According to DFT-PBEsol, KAl2Ga (F-43m, #216) (at the lattice parameters of KIn2Ga) (remark: doubtful) has an elastic constant C44 of -87.59 GPa.
At the DFT-PBEsol level, Ti2NF2Cl (Pmmm) shows a longest F–X distance (X = first-shell neighbor) of 1.962 Å.
According to DFT (LDA), GaAs (P63/mmc) has a V/N of 18.5 Å³/atom. When GaAs (F-43m) is measured, the volume is 22.59 Å³/atom (diffraction).
At the GW (G0W0 from PBE) level, layered LiCoO2 (+1% [0001] uniaxial strain) shows a calculated E_g of 1.88 eV.
According to SevenNet-0 (machine-learned potential), LiCuF2 (P4/mmm) (remark: doubtful: it relaxed to a cell whose proportions differ from the given one's by over 8%) has a shear modulus (VRH average) of 14.43 GPa, an E_VRH of 40.61 GPa, an elastic constant C11 of 90.59 GPa, an elastic constant C12 of 72.22 GPa, an elastic constant C13 of 59.78 GPa and an elastic constant C33 of 94.84 GPa.
At the DFT-PBE level, Ti3C2Ge (P63/mmc, #194) (biaxially strained by +0.75% in the (0001) plane) shows an average DOS within approximately ±0.4 eV of the Fermi level of 0.306 states/eV per atom.
At the PBE+D3(BJ) level, Hf2TiS6 (C2/m, #12) (biaxially strained by -1% in the (001) plane) (remark: doubtful: the gap is so narrow that the bands may be inverted) shows a direction-averaged hole mass m_h (harmonic mean) of 0.341 m_e.
According to DFT-PBE, CdZnW2O8 (P2, #3) has a shear modulus (VRH average) of 36.48 GPa, an E_VRH of 98.87 GPa, a Poisson's ratio (Hill) of 0.355, a polycrystalline longitudinal elastic wave velocity v_l of 4.639 km s⁻¹ and an aggregate shear-wave velocity V_S of 2.198 km s⁻¹.
At the DFT (LDA) level, BaSrO2 (R-3m) (R-3m order) shows an a-axis lattice constant of 3.726 Å, a cell parameter along the c axis of 18.37 Å, a ρ of 5.793 g/cm^3 and an average nearest-neighbor distance of 2.611 Å.
At the DFT-PBE level, LuTaO4 (P-4m2) (remark: doubtful) shows an electron effective mass of 0.67 m_e.
At the DFT-HSE06 level, Cr4S3Se3 (R3, #146) shows a calculated E_g of 0.78 eV.
At the DFT-r2SCAN level, ScFe5 (P6/mmm, #191) shows a net magnetic moment μ of 1.95 Bohr magnetons per atom.
At the CHGNet 0.3.0+D3(BJ) (machine-learned potential) level, zinc-blende CuCl (F-43m) (+1.5% biaxial strain in the (110) plane, other dimensions held) shows a lowest zone-centre optic mode frequency (negative when imaginary) of 93.45 cm^-1.
At the DFT-r2SCAN level, Sn2SSe (P4/mmm, #123) (+1.6% [100] uniaxial strain) (remark: without LO-TO splitting) shows a top zone-centre optical mode of 95 cm^-1.
At the r2SCAN+rVV10 level, ZrVF6 (I4/mmm, #139) shows a net magnetic moment μ of 0.00 Bohr magnetons per atom.
According to PET-MAD-S 1.6 (machine-learned potential), Ga3PAs2 (Imm2, #44) has a Debye temperature from elastic constants of 347.9 K.